Benchmark for hexagonal Tb(OH)3

Density. Experiment gives 5660 kg/m³, or 5.66 g/cm³ (hexagonal) and 5.72 g/cm³. Calculations give 5.813 g/cm³ with GGA-PBEsol and 5.74 g/cm³ with r²SCAN.

Net moment. Experiment gives 1.29 μB/atom (along c, by magnetisation measurements, on a single crystal) and 1.286 μB (saturation moment per atom, single crystal, along c, saturation magnetization in fields up to 14 kG). Calculations give 0.857 μB/atom with HSE, 0.857 μB/atom with r²SCAN and 0.857 μB/atom with GGA-PBEsol.

Lattice constant c. Experiment gives 3.603 Å. Calculations give 3.508 Å with GGA-PBEsol.

Lattice constant a. Measurements give 6.308 Å (diffraction) and 6.315 Å. Calculations give 6.284 Å with GGA-PBEsol.

Volume. Experiment gives 8.86 Å³/atom (diffraction). Calculations give 8.568 Å³/atom with GGA-PBEsol, 8.996 Å³/atom with MACE-MPA-0 (machine-learned potential) and 8.67 Å³/atom with r²SCAN.